Simulation summary

Cr₅B₃ (space group I4/mcm), compare: mixture by LDA → volume in LDA 8.71 Å³ per atom, formation energy in LDA -0.464 eV per atom; vs lab value: volume = 9.18 Å³/atom (diffraction), formation enthalpy = -248.9 kJ/mol (tetragonal, 298 K)
LiV₂ReO₉ (space group P4/n), compare: mixture by LDA → volume in LDA 13.13 Å³ per atom, formation energy in LDA -2.289 eV per atom